We ran DFT (LDA) on Pd4Ag2Au3 [Immm] and found that its density of states within about 0.2 eV of the Fermi level is 0.528 states/eV per atom.

When ZrTaAg8 [#12] is calculated with DFT-r2SCAN, the elastic Debye temperature is 234.6 K.

We ran mBEEF on Ni2CuTe6 [#12] and found that its density of states within about 0.2 eV of the Fermi level is 0.551 states/eV per atom.

When Fe4CoNi15 [#123] (at 12 GPa) is calculated with DFT-HSE06, the theoretical band gap is 0.00 eV.

We ran DFT-r2SCAN on theta-Al2Cu [#140] and found that its volume is 14.4 Å³ per atom. In the lab, Al2Cu (I4/mcm) shows a volume of 14.96 Å³/atom (diffraction).

When Mn6O [#162] is calculated with vdW-DF3-opt1, the theoretical band gap is 0.00 eV.

When CsRbMgFeH6 [#156] is calculated with DFT-PBEsol, the theoretical band gap is 1.45 eV.

We ran PET-MAD-S 1.6 (machine-learned potential) on Li8SnGeO8 [#38] (+1.5% shear strain between [010] and [001]) and found that its energy relative to the unstrained cell is 0.263 meV/atom and its shear stress is 0.597 GPa.

We ran DFT-r2SCAN on Ba2LaSbO6 [Fm-3m] (on the lattice of Ba2DySbO6) and found that its mean electron mass is 0.54 electron masses.

When Zr2IrCo [#166] (+2.25% shear strain between [110] and [001]) is calculated with BEEF-vdW, the density of states within about 0.4 eV of the Fermi level is 0.721 states/eV per atom and the largest spin moment on one atom is 1.207 μB.

When MnFe2PtPd2 [#99] is calculated with DFT-PBEsol, the volume is 13.5 Å³ per atom.

We ran PET-OMAD-S (machine-learned potential) on CdPbSSe [#160] and found that its shear modulus (Hill average) is 24.98 GPa, its Young's modulus (Hill average) is 66.15 GPa, its elastic constant C11 is 93.67 GPa, its elastic constant C12 is 48.08 GPa, its elastic constant C13 is 47.22 GPa and its elastic constant C33 is 91.92 GPa.

We ran DFT-r2SCAN on Co5In2Ni [#160] (+1% biaxial strain in the (10-10) plane) and found that its density of states within about 0.2 eV of the Fermi level is 0.765 states/eV per atom, its spin polarisation near the Fermi level is -56.07 %, its largest spin moment on one atom is 2.131 μB, its energy relative to the unstrained cell is 1.328 meV/atom and its mean in-plane stress, positive in tension is 1.626 GPa.

We ran DFT (LDA) on GaB3N2As2 [#25] (remark: doubtful: it relaxed to a cell whose proportions differ from the given one's by over 8%) and found that its volume is 13.7 Å³ per atom.

We ran DFT-PBEsol on SrV10O15 [#64] (+2% uniaxial strain along [010]) and found that its lowest optical phonon at the zone centre (negative if imaginary) is -34.11 cm⁻¹.

When C2H5N3O3 [#9] is calculated with SevenNet-l3i5+D3(BJ) (machine-learned potential), the energy of formation is -0.47 eV per atom.

When Ca3SnF2 [#63] (at 1 GPa) is calculated with evGW0@r2SCAN, the theoretical smallest direct gap is 1.956 eV and the median energy of the optical transitions is 3.432 eV.

When Fe2Mn [#12] (+1.5% uniaxial strain along [010]) is calculated with HSE03, the net moment is 0.00 μB per atom.

When AgNi2VS4 [#111] (-1% biaxial strain in the (001) plane) is calculated with DFT-PBEsol (remark: doubtful: the average over energy may be far from the value at the Fermi level itself, and can even change the other way), the density of states within about 0.2 eV of the Fermi level is 0.813 states/eV per atom.

We ran PET-OMat-S (machine-learned potential) on WCo2 [#12] and found that its volume is 12.2 Å³ per atom.

We ran DFT-r2SCAN on CuCo2GaTe4 [#121] (remark: not the ground state; doubtful) and found that its energy of formation is -0.01 eV per atom.

When Sn4S3Te [#38] (+0.8% biaxial strain in the (100) plane) is calculated with mBEEF, the volume is 27.7 Å³ per atom.

We ran optB88-vdW on C6H8Cl2N2Pd [#13] (+2% biaxial strain in the (010) plane, other dimensions held) and found that its theoretical band gap is 1.34 eV.

When Sr2Cu2O5 [#55] (-1.2% uniaxial strain along [100]) is calculated with DFT-PBEsol, the volume is 12.0 Å³ per atom.